DFT results

crystal & space group & system & measured & method & result \\
\hline
trigonal KLiCdTe2 & P3m1, no. 156 & - & - & r²SCAN & hole mass (harmonic mean over directions) 0.497 m_e \\
tetragonal Mo2N (dimolybdenum nitride) & I4_1/amd, no. 141 & - & volume = 11.76 Å³/atom (diffraction) & r²SCAN & volume 12.0 Å³/atom \\
orthorhombic BaCuInSn2 & Imm2, no. 44 & constrained to the BaPtInSn2 lattice & - & HSE & density of states within about 0.2 eV of the Fermi level 0.261 states/eV per atom \\
orthorhombic Ti3InC & Cmmm, no. 65 & - & - & MACE-MPA-0 (machine-learned potential) & formation energy -0.49 eV/atom \\